{"compound": "Cd2HgSe3", "space_group": "#156", "method": "DFT-LDA", "volume per atom [A^3/atom]": 27.1}
{"compound": "Pd3PtGe2V2", "space_group": "#6", "method": "SevenNet-l3i5 (machine-learned potential)", "volume per atom [A^3/atom]": 15.0}
{"compound": "In4AsN3", "space_group": "P-43m", "method": "GGA-PBEsol", "volume per atom [A^3/atom]": 18.2}
{"compound": "YbSnWO6", "space_group": "#99", "method": "r²SCAN", "volume per atom [A^3/atom]": 13.4}
{"compound": "TaVO5", "space_group": "#6", "method": "GGA-PBEsol", "volume per atom [A^3/atom]": 12.3, "lab value": "TaVO5 (Pnma): volume = 16.19 Å³/atom (diffraction)"}
{"compound": "HfWN2", "space_group": "#174", "system": "(0001) plane strained biaxially by +0.75%", "method": "GGA-PBEsol", "volume per atom [A^3/atom]": 11.4}
{"compound": "Sn2OF2", "space_group": "#12", "system": "-1.5% axial strain in the [001] direction", "method": "rev-vdW-DF2", "volume per atom [A^3/atom]": 18.6, "lab value": "unstrained Sn2OF2 (C2/m): volume = 18.87 Å³/atom (diffraction)"}
{"compound": "Mg2Zn2Si4P3N5", "space_group": "P1", "system": "+1% uniaxial strain along [100]", "method": "GGA-PBE", "volume per atom [A^3/atom]": 13.9}
{"compound": "BaCd2PAs", "space_group": "#99", "method": "r²SCAN", "volume per atom [A^3/atom]": 30.1}
{"compound": "ordered Ba0.5Sr0.5Hf0.5Zr0.5O3", "space_group": "#166", "system": "+2% axial strain in the [1-100] direction", "method": "GGA-PBEsol", "volume per atom [A^3/atom]": 14.4}
{"compound": "FeBrI", "space_group": "#160", "method": "rev-vdW-DF2", "volume per atom [A^3/atom]": 27.2}
{"compound": "GaHfP2F", "space_group": "#187", "method": "r2SCAN+rVV10", "volume per atom [A^3/atom]": 18.7}
{"compound": "LaFeS3", "space_group": "#160", "system": "under 3 GPa", "method": "MACE-MPA-0 (machine-learned potential)", "remark": "doubtful: it relaxed to a cell whose proportions differ from the given one's by over 8%", "volume per atom [A^3/atom]": 19.5}
{"compound": "As2Se3 (arsenic selenide)", "space_group": "#12", "system": "(100) plane strained biaxially by -2%", "method": "PET-OMat-S+D3(BJ) (machine-learned potential)", "volume per atom [A^3/atom]": 22.7, "lab value": "unstrained As2Se3 (C2/m): volume = 23.13 Å³/atom (diffraction)"}
{"compound": "Mo5Ge3", "space_group": "#140", "system": "(001) plane strained biaxially by -1.6%", "method": "GGA-PBE", "volume per atom [A^3/atom]": 15.0}
{"compound": "Co10NiCu", "space_group": "#156", "system": "(0001) plane strained biaxially by +1.6%", "method": "GGA-PBE", "volume per atom [A^3/atom]": 11.3}
{"compound": "V6PtSi", "space_group": "#200", "method": "GGA-PBE", "volume per atom [A^3/atom]": 13.5}
{"compound": "ordered Ge0.1Si0.9", "space_group": "#160", "system": "+1% axial strain in the [1-100] direction", "method": "Tersoff (force field)", "volume per atom [A^3/atom]": 20.4}
{"compound": "TiMoCN", "space_group": "R3m", "method": "MACE-MPA-0 (machine-learned potential)", "volume per atom [A^3/atom]": 9.9}
{"compound": "HfNbCr2Mo4", "space_group": "#123", "system": "-1% axial strain in the [001] direction", "method": "r²SCAN", "volume per atom [A^3/atom]": 15.2}
{"compound": "BiSbSe3", "space_group": "#62", "system": "-3% axial strain in the [010] direction", "method": "PBE+D3(BJ)", "volume per atom [A^3/atom]": 26.5}
{"compound": "ordered KTa0.5Nb0.5O3", "space_group": "#123", "system": "(110) plane strained biaxially by -0.5%", "method": "GGA-PBEsol", "volume per atom [A^3/atom]": 12.6}
{"compound": "Gd2AgC10", "space_group": "Cmmm", "method": "PBE+U", "volume per atom [A^3/atom]": 11.5}
{"compound": "diamond-cubic Ge", "space_group": "Fd-3m", "method": "rev-vdW-DF2", "volume per atom [A^3/atom]": 23.9, "lab value": "volume = 22.64 Å³/atom (298 K, diffraction)"}
{"compound": "ordered Nb0.25Ta0.75", "space_group": "#10", "method": "GGA-PBEsol", "volume per atom [A^3/atom]": 17.6}
{"compound": "Co4MgGe", "space_group": "#187", "method": "MACE-MPA-0 (machine-learned potential)", "volume per atom [A^3/atom]": 12.1}
{"compound": "CaGe3Se2S2", "space_group": "#123", "method": "GGA-PBEsol", "volume per atom [A^3/atom]": 21.4}
{"compound": "Pb2SnS2Se", "space_group": "#44", "method": "GGA-PBEsol", "volume per atom [A^3/atom]": 25.8}
{"compound": "Ti8CN7", "space_group": "#65", "system": "(001) plane strained biaxially by +1%", "method": "PET-OMat-S (machine-learned potential)", "volume per atom [A^3/atom]": 9.8}
{"compound": "NaAu3Se2", "space_group": "P-3m1", "method": "MACE-MPA-0 (machine-learned potential)", "volume per atom [A^3/atom]": 27.8}
{"compound": "Mg3PtSe2Te2", "space_group": "#47", "method": "GGA-PBEsol", "volume per atom [A^3/atom]": 22.3}
{"compound": "Fe3Co7", "space_group": "#38", "system": "(001) plane strained biaxially by +1%", "method": "SevenNet-0 (machine-learned potential)", "volume per atom [A^3/atom]": 11.1}